Calculated properties

* Cl2KPPb2 in No. 187, external pressure of 4 GPa: DFT-PBEsol relative volume change -8.970 %
* MgSiN2 in P3m1: B3LYP calculated minimum direct energy gap 3.278 eV; vs experimental value: MgSiN2 (Pna21): smallest direct gap 6.35 eV (film, optical transmittance)
* BInPSb in No. 25: DFT (LDA) electronic DOS in a window of about ±0.2 eV centered on the Fermi energy 0.473 states/eV per atom
* CeLaTe6, two-dimensional (2D) nanosheet, under an in-plane biaxial strain of -1%: DFT-PBEsol (remark: doubtful) electronic DOS in a window of about ±0.2 eV centered on the Fermi energy 0.724 states/eV per atom, spin polarisation of the electronic states near the Fermi level 64.64 %, maximum local spin moment 0.588 μ_B
* PbFBr in P4/nmm: GLLB-SC calculated minimum direct energy gap 4.626 eV
* Al3PAs2 in Imm2: DFT-PBE mean atomic volume 22.6 Å³/atom
* C5HfSi4 in No. 119: PET-MAD-S 1.6+D3(BJ) (machine-learned potential) (remark: doubtful: the cell is unstable against strain in DFT) C44 33.43 GPa, Poisson's ratio (Hill) 0.336, vL (polycrystal) 7.576 km s⁻¹, S-wave velocity of the polycrystalline material 3.764 km s⁻¹, θD from the mean sound velocity 561.4 K
* AgAlCu2 in No. 216, external pressure of 6 GPa: WC mean atomic volume 13.1 Å³/atom
* C2Nb2Sr in No. 10, +2% (010) biaxial strain: DFT (r2SCAN) electronic DOS in a window of about ±0.2 eV centered on the Fermi energy 0.570 states/eV per atom, energy relative to the unstrained structure 12.70 meV per atom, mean in-plane normal stress in the tension-positive convention 5.353 GPa
* Na2TaNbO6 in R3: DFT-PBEsol Hill shear modulus 66.21 GPa, Young's modulus (Voigt–Reuss–Hill average) 169.4 GPa, C11 236.3 GPa, C12 74.12 GPa, C13 77.33 GPa
* MoP in P-6m2, -3% uniaxial strain along [11-20]: MACE-MPA-0 (machine-learned potential) energy relative to the unstrained structure 13.91 meV per atom, axial stress under uniaxial loading (tensile positive) -10.32 GPa
* thorium disilicide in No. 225: PET-OMat-S (machine-learned potential) total energy with respect to the I41/amd structure 862.6 meV per atom
* alpha-gallium oxide in No. 167, [0001] axis strained by +2%, remaining dimensions unchanged: DFT-PBEsol calculated minimum direct energy gap 2.695 eV; vs experimental value: unstrained Ga2O3 (α (corundum), R-3c): smallest direct gap 5.3 eV
* Cd2Cl3P3Ti2 in No. 12, external pressure of 6 GPa: PET-OMat-S+D3(BJ) (machine-learned potential) mean atomic volume 18.2 Å³/atom
* IrNa4O4 in No. 87: revPBE net magnetization 0.33 μ_B/atom
* Br2Sb2TiZr, two-dimensional (2D) nanosheet: DFT (LDA) electron work function 4.92 eV